Calculated properties

Crystal  Space group  System  experimental value  Theory  Remark  Result
W2S3Se  Cm  -  -  r2SCAN+rVV10  -  calculated band-gap energy 0.96 eV
Ru3Mo  P6_3/mmc  -  -  DFT-PBE  -  density of electronic states g(E) within roughly 0.2 eV on either side of the Fermi level 0.981 states/eV per atom
Zn2Ag3  R-3m  Mg substitutional on Zn (Mg_{Zn}), 1/14 substitution  -  DFT-PBEsol  doubtful: it includes the strain energy of another functional's geometry  energy of substitution -0.31 eV
GeS2  Ibam  neutral interstitial H atom (H_{i}), 36-atom supercell at -2.4% equibiaxial strain parallel to (001), Ge-rich growth conditions  -  rVV10  -  energy of formation 1.07 eV
Hf2N2O  C2/m  (100) surface, 11.1 Å film  -  PBE0+D3(BJ)  -  CBM depth below vacuum 2.01 eV
Si2SeS3  C2  -  -  PET-OMat-S (machine-learned potential)  -  aggregate shear-wave velocity V_S 2.485 km/s; Debye temperature from elastic wave velocities 281.6 K
3C-Ag  -  Cu substitutional (Cu_{Ag}), 1/27 substitution  -  PW91  doubtful: it includes the strain energy of another functional's geometry  energy of substitution 0.36 eV
BeCl2  C2/c  O substitutional on Cl (O_{Cl}), 1/20 substitution  -  MACE-MPA-0+D3(BJ) (machine-learned potential)  -  energy of substitution 0.43 eV
chalcopyrite LiInSe2  I-42d  (110) surface, 4.2 Å film  -  DFT-PBEsol  -  CBM depth below vacuum 3.70 eV
TiAl3-type Ga3Nb  -  -  a = 3.78, c = 8.71 Å (D022)  DFT-PBE  -  a 3.827 Å; unit-cell edge length c 8.799 Å; mass density 7.784 g/cm^3; ⟨d_NN⟩ 2.706 Å; closest atom–atom distance 2.706 Å
(010)-oriented Pt2GeSi surface  P2_1/m  film thickness 7.3 Å  -  RPBE  -  density of electronic states g(E) within roughly 0.2 eV on either side of the Fermi level 0.400 states/eV per atom
(001)-oriented C49 TiSi2 surface  Cmcm  film thickness 7.2 Å  -  DFT (LDA)  doubtful: it includes the strain energy of another functional's geometry  surface energy σ 1.97 J m⁻²
GaInSc2O6  R3  neutral In-on-Ga antisite defect (In_{Ga}), 40-atom supercell, referenced to the pure elements  -  DFT (r2SCAN)  -  energy of formation 0.82 eV
Zn2HgS3  P6_3mc  -  -  DFT-PBE  -  a 3.955 Å; unit-cell edge length c 19.71 Å
B19 TiPt  Pmma  (100) surface, 13.7 Å film  -  DFT-PBEsol  -  ⟨d_NN⟩ 2.658 Å; slab thickness d between the centres of the outermost atoms 11.56 Å; closest atom–atom distance 2.597 Å
NaSnN  P63mc  (11-20) surface, 5.0 Å film  -  r2SCAN+D3(BJ)  doubtful: it includes the strain energy of another functional's geometry  surface energy σ 1.12 J m⁻²
Cd6Te5Se  Cm  -  -  PET-OMat-S (machine-learned potential)  -  K_0 36 GPa
(100)-oriented LiCsBr2 surface  P4/nmm  film thickness 13.1 Å  -  HSE06@PBE  -  calculated E_g^dir 5.341 eV
GaAl3O6  Cm  neutral O vacancy (V_{O}) (site 2 of 6), 30-atom simulation cell  GaAl3O6 (alloy, R-3c): band gap = 7.88 eV (film, XPS energy-loss onset)  DFT (r2SCAN)  -  calculated maximum bandgap in the neighbourhood of the Fermi energy 3.531 eV; calculated ε(lowest unoccupied) − ε(highest occupied) 3.531 eV
Sn3GeO8  Immm  neutral Ge-on-Sn antisite defect (Ge_{Sn}) (site 2 of 2), 24-atom simulation cell  -  PBE+D3  -  calculated ε(lowest unoccupied) − ε(highest occupied) 0.107 eV
Lu2YN3  Immm  neutral N vacancy (site 1 of 2), 30-atom cell  -  DFT-PBE  -  mean radial shift ⟨Δr⟩ of the defect's first neighbours (negative if inward) 0.080 Å; displacement d_max of the most displaced host atom 0.099 Å
rock-salt HfC  Fm-3m  (110) surface, 8.1 Å film  HfC (phase not stated): mean surface energy = 2.13 J/m² (1723 K, multiphase equilibrium)  DFT-PBEsol  -  surface energy σ 3.91 J m⁻²
GeSi3  P3m1  -  -  GFN1-xTB (tight binding)  -  average volume per atom 22.6 Å3/atom
Sc3Ga2Al3N8  Pm  -  -  PET-OMat-S (machine-learned potential)  -  formation energy from the elements -1.26 eV/atom
B2NP  P3m1  (11-20) surface, 5.8 Å film  -  DFT-PBE  -  CBM depth below vacuum 4.41 eV
MoWC  P3m1  -  -  DFT-PBEsol  -  average volume per atom 12.3 Å3/atom
Fe2SSe  P4mm  two-dimensional crystal, thickness of 4 layers  -  rev-vdW-DF2  doubtful  density of electronic states g(E) within roughly 0.2 eV on either side of the Fermi level 0.630 states/eV per atom
TiO  P-62m  Pb substituting for Ti (6-fold site), 11.1% Pb  -  rev-vdW-DF2  -  density of electronic states g(E) within roughly 0.4 eV on either side of the Fermi level 0.248 states/eV per atom
ZrVS4  P-6m2  Cl substituting for S (next to 3 Zr), under +1% of biaxial strain in the (0001) plane, 1 in 16  -  hybrid DFT (HSE06)  -  net spin magnetisation per cell 3.366 Bohr magnetons; largest on-site spin moment 1.160 Bohr magnetons
Ni2LuYSb2  P-4m2  -  -  r2SCAN+rVV10  -  conduction-band effective mass 0.72 mₑ
SnTiPb2O6  I4mm  F substitutional on O (F_{O}) (next to 1 Sn), 8.33% F-doped  -  mBJ  -  net spin magnetisation per cell 1 Bohr magnetons; largest on-site spin moment 0.372 Bohr magnetons
rhombohedral Sb  R-3m  -  volume = 29.99 Å³/atom (78 K, diffraction)  DFT (r2SCAN)  -  average volume per atom 31.6 Å3/atom